Simulation summary

Task: estimate the LDA result for rhombohedral CdAlBiS (R3m).
Answer: energy of formation -0.34 eV/atom

Q: What does MACE-MPA-0 (machine-learned potential) give for InAl2BSb4 (P3m1)?
A: The energy of formation is 0.12 eV/atom.

Q: What does AM05 give for hexagonal TaMoPt$_{6}$ (P$\bar{6}$m2) (remark: doubtful: it includes the strain energy of another functional's geometry)?
A: The energy of formation is -0.48 eV/atom.

Q: What does PET-OMAD-S (machine-learned potential) give for cubic HfRuIrGa (F$\bar{4}$3m)?
A: The energy of formation is -0.77 eV/atom.

Task: estimate the SevenNet-0 (machine-learned potential) result for orthorhombic TiMoRuPt (Ama2).
Answer: energy of formation -0.47 eV/atom

Task: estimate the WC result for tetragonal AgLiAl$_{2}$Se$_{4}$ (I$\bar{4}$).
Answer: energy of formation -0.83 eV/atom

Task: estimate the r2SCAN+D3(BJ)-ATM result for orthorhombic NaLi$_{2}$S$_{9}$ (Imm2).
Answer: energy of formation -0.60 eV/atom

Task: estimate the PBEsol result for orthorhombic AuCuS (Cmcm).
Answer: energy of formation -0.08 eV/atom

Q: What does r2SCAN-L give for tetragonal ScCoRhSi$_{2}$ (I$\bar{4}$m2)?
A: The energy of formation is -0.81 eV/atom.

Q: What does mBEEF give for LaPtSb (P63/mmc)?
A: The energy of formation is -1.36 eV/atom.

Task: estimate the AM05 result for orthorhombic NiSc (Cmcm).
Answer: energy of formation -0.45 eV/atom
When NiSc (Pm-3m) is measured, the formation enthalpy is -89.4 kJ/mol (powder, direct synthesis calorimetry).

Task: estimate the LDA result for tetragonal Ni$_{2}$CuSi (I4/mmm) (remark: doubtful: it includes the strain energy of another functional's geometry).
Answer: energy of formation -0.41 eV/atom

Q: What does rev-vdW-DF2 give for cubic Mg$_{2}$YAg (F$\bar{4}$3m)?
A: The energy of formation is -0.19 eV/atom.

Q: What does BLYP give for rhombohedral Ag$_{2}$SrGeCl$_{6}$ (R3) (remark: doubtful: it includes the strain energy of another functional's geometry)?
A: The energy of formation is -1.22 eV/atom.

Q: What does HSE06 give for tetragonal Lu$_{4}$CNO$_{2}$ (I4/mmm) (remark: doubtful: it includes the strain energy of another functional's geometry)?
A: The energy of formation is -2.14 eV/atom.

Q: What does PBEsol give for Sr2CuAgAl4Si2 (C2) (remark: doubtful: it relaxed to a cell whose proportions differ from the given one's by over 8%)?
A: The energy of formation is -0.33 eV/atom.

Q: What does r2SCAN give for Be3Zn2SeTe4 (R3m)?
A: The energy of formation is -0.55 eV/atom.

Task: estimate the r2SCAN result for tetragonal Nb$_{8}$Cu$_{3}$Ag (I4mm).
Answer: energy of formation 0.08 eV/atom

Task: estimate the r2SCAN+D3(BJ) result for tetragonal Bi$_{2}$O$_{2}$Te (I4/mmm).
Answer: energy of formation -1.00 eV/atom

Task: estimate the r2SCAN+D4 result for Ag2CuSbSe4 (I-42m).
Answer: energy of formation -0.14 eV/atom

Q: What does PET-OMAD-S (machine-learned potential) give for orthorhombic Mg$_{3}$HfZr$_{2}$Ir$_{3}$Al$_{3}$ (Imm2)?
A: The energy of formation is -0.58 eV/atom.

Task: estimate the HSE06 result for tetragonal MgCu$_{2}$O$_{4}$ (I4$_{1}$/a) (remark: doubtful: it includes the strain energy of another functional's geometry).
Answer: energy of formation -1.02 eV/atom

Task: estimate the WC result for rhombohedral NaRhSSe (R3m).
Answer: energy of formation -0.73 eV/atom

Task: estimate the PBEsol result for monoclinic GaAl$_{2}$As$_{2}$Sb (Cm).
Answer: energy of formation -0.28 eV/atom

Q: What does rVV10 give for monoclinic Hf$_{2}$TaVS$_{4}$Se$_{4}$ (C2/m)?
A: The energy of formation is -1.14 eV/atom.

Q: What does rVV10 give for hexagonal ordered In$_{0.25}$Al$_{0.75}$S (P6$_{3}$mc)?
A: The energy of formation is -0.90 eV/atom.

Task: estimate the r2SCAN result for cubic Rb$_{2}$AgAlBr$_{6}$ (Fm$\bar{3}$m).
Answer: energy of formation -1.51 eV/atom

Task: estimate the HSE06 result for orthorhombic Ga$_{4}$NP$_{2}$Sb (Pmm2).
Answer: energy of formation -0.17 eV/atom

Q: What does PBEsol give for cubic LaAg$_{5}$ (F$\bar{4}$3m)?
A: The energy of formation is -0.19 eV/atom.

Task: estimate the rev-vdW-DF2 result for tetragonal Zr$_{5}$RuAl$_{4}$ (P4/mmm) (remark: doubtful: it includes the strain energy of another functional's geometry).
Answer: energy of formation -0.46 eV/atom

Task: estimate the revTPSS result for trigonal CaAg$_{2}$Se$_{2}$ (P$\bar{3}$m1).
Answer: energy of formation -0.83 eV/atom

Q: What does SevenNet-0 (machine-learned potential) give for NaBaZr2O6 (P4/mmm)?
A: The energy of formation is -2.80 eV/atom.